A (100) slab of CS3Sc4 (I4/mmm, tetragonal) (10.1 Å film) was studied in r2SCAN+D3(BJ), where its density of states within about 0.2 eV of the Fermi level equals 0.336 states/eV per atom.
Within DFT-HSE06, a (110) slab of CuHfTi (I4mm, tetragonal) (10.7 Å film) is found to have a density of states within about 0.2 eV of the Fermi level of 0.753 states/eV per atom.
Within DFT-r2SCAN, BaCo2Ga5 (Immm) is found to have a density of states within about 0.2 eV of the Fermi level of 0.515 states/eV per atom.
A (10-10) slab of BiCuYb (P63mc, hexagonal) (11.9 Å film) was studied in DFT-r2SCAN (remark: doubtful), where its density of states within about 0.2 eV of the Fermi level equals 2.613 states/eV per atom.
Within DFT-r2SCAN, the (110) surface of HfCoNiIn (F-43m) (4.4 Å film) is found to have a density of states within about 0.2 eV of the Fermi level of 0.677 states/eV per atom, a spin polarisation near the Fermi level of -14.81 % and a largest spin moment on one atom of 1.339 μB.
A (010) slab of Ni3RhSi2 (Pmc21, orthorhombic) (20.7 Å film) was studied in DFT-r2SCAN, where its density of states within about 0.2 eV of the Fermi level equals 0.286 states/eV per atom.
Within vdW-DF-C09, a (101) film of CuIrRu (about 10 Å thick, with Ag for the outermost Cu) is found to have a density of states within about 0.2 eV of the Fermi level of 0.968 states/eV per atom.
Within DFT-PBEsol, a (110) slab of B2 HfRu (Pm-3m, cubic) (4.5 Å film) is found to have a density of states within about 0.2 eV of the Fermi level of 0.660 states/eV per atom.
A (101) slab of AlIn2Te4 (I-42m, tetragonal) (17.0 Å film) was studied in DFT (LDA), where its density of states within about 0.2 eV of the Fermi level equals 0.328 states/eV per atom.
Within MS0, the (110) surface of BaAg2Sb2 (P4/nmm) (9.5 Å film) is found to have a density of states within about 0.2 eV of the Fermi level of 0.433 states/eV per atom.
The (101) surface of Co4Zn (I4/m) (8.9 Å film) was studied in DFT (LDA), where its density of states within about 0.2 eV of the Fermi level equals 1.263 states/eV per atom, its spin polarisation near the Fermi level equals -66.29 % and its largest spin moment on one atom equals 1.707 μB.
Within PBEsol+D3(BJ), a (001) slab of LiN2U (I41/amd, tetragonal) (16.5 Å film) is found to have a density of states within about 0.2 eV of the Fermi level of 0.913 states/eV per atom, a spin polarisation near the Fermi level of 96.25 % and a largest spin moment on one atom of 0.843 μB.
HfB (Cmcm) was studied in BEEF-vdW, where its density of states within about 0.2 eV of the Fermi level equals 0.511 states/eV per atom and its mean Fermi velocity equals 4.365 10⁵ m/s.
A (10-10) slab of F6Hg2Nb (P-31m, trigonal) (8.7 Å film) was studied in DFT-PBEsol, where its density of states within about 0.2 eV of the Fermi level equals 0.181 states/eV per atom.
PtTeY2 (R3m, rhombohedral) was studied in DFT-r2SCAN, where its density of states within about 0.2 eV of the Fermi level equals 0.294 states/eV per atom and its mean Fermi velocity equals 3.551 10⁵ m/s.
Within r2SCAN+SOC, a (110) slab of Al2Ir3Mo (P4/mmm, tetragonal) (12.2 Å film) is found to have a density of states within about 0.2 eV of the Fermi level of 0.478 states/eV per atom.
Within DFT-r2SCAN, a (110) slab of C2HfNTi2 (I4mm, tetragonal) (8.8 Å film) is found to have a density of states within about 0.2 eV of the Fermi level of 0.225 states/eV per atom.
A sheet of MoS3SeTa (Pmc21, orthorhombic) (1 layer) was studied in r2SCAN+D3(BJ), where its density of states within about 0.2 eV of the Fermi level equals 0.369 states/eV per atom.
Within HSE12s, a (001) slab of GaGeMn (I4/mmm, tetragonal) (11.5 Å film) is found to have a density of states within about 0.2 eV of the Fermi level of 0.403 states/eV per atom and a largest spin moment on one atom of 4.236 μB.
A (100) slab of O4VW (Pmn21, orthorhombic) (7.0 Å film) was studied in DFT-PBEsol (remark: doubtful), where its density of states within about 0.2 eV of the Fermi level equals 0.451 states/eV per atom, its spin polarisation near the Fermi level equals 19.57 % and its largest spin moment on one atom equals 1.074 μB.
PdZn5 (Cmmm, orthorhombic) was studied in r2SCAN+SOC, where its density of states within about 0.2 eV of the Fermi level equals 0.233 states/eV per atom.
Within vdW-DF-C09, AlVW (P3m1, trigonal) is found to have a density of states within about 0.2 eV of the Fermi level of 0.447 states/eV per atom and a mean Fermi velocity of 3.962 10⁵ m/s.
Within r2SCAN+D3(BJ), a (110) slab of AgSn (I4/m, tetragonal) (15.0 Å film) is found to have a density of states within about 0.2 eV of the Fermi level of 0.373 states/eV per atom.
The (110) surface of Sc3Pd2Cu (P4/mmm) (9.2 Å film) was studied in DFT-PBEsol (remark: doubtful), where its density of states within about 0.2 eV of the Fermi level equals 0.714 states/eV per atom.
Within DFT-r2SCAN, a (001) slab of layered perovskite O4RuSr2 (I4/mmm, tetragonal) (12.7 Å film) is found to have a density of states within about 0.2 eV of the Fermi level of 0.506 states/eV per atom.
Within HISS+SOC, a (100) slab of HfMgPt2Sr (I-4m2, tetragonal) (8.7 Å film) is found to have a density of states within about 0.2 eV of the Fermi level of 0.536 states/eV per atom.
A (10-10) film of CaLa2Te3 (about 12 Å thick ({211} on the underlying cubic axes), with Lu for the outermost La) was studied in MS1, where its density of states within about 0.2 eV of the Fermi level equals 0.615 states/eV per atom.
Within DFT-r2SCAN, a (110) slab of Mo3Nb2 (P4/mmm, tetragonal) (6.7 Å film) is found to have a density of states within about 0.2 eV of the Fermi level of 1.102 states/eV per atom.
Within DFT-r2SCAN, a (100) film of As5Sc4Ti (about 8 Å thick ({310} on the underlying cubic axes), with Mg for the outermost Sc) is found to have a density of states within about 0.2 eV of the Fermi level of 0.127 states/eV per atom.
Within DFT (LDA), a (10-10) slab of CuNiSb2 (P-3m1, trigonal) (10.5 Å film) is found to have a density of states within about 0.2 eV of the Fermi level of 0.462 states/eV per atom.
Within HISS, a (10-10) slab of MoTa6 (R-3, rhombohedral) (10.5 Å film) is found to have a density of states within about 0.2 eV of the Fermi level of 0.784 states/eV per atom.
Within DFT-HSE06, FeNi3 (R-3m, rhombohedral) is found to have a density of states within about 0.2 eV of the Fermi level of 0.417 states/eV per atom, a spin polarisation near the Fermi level of -49.90 % and a largest spin moment on one atom of 3.130 μB. Experimentally, FeNi3 (Pm-3m) has an ordered moment of 2.75 μB (for Fe, neutron diffraction).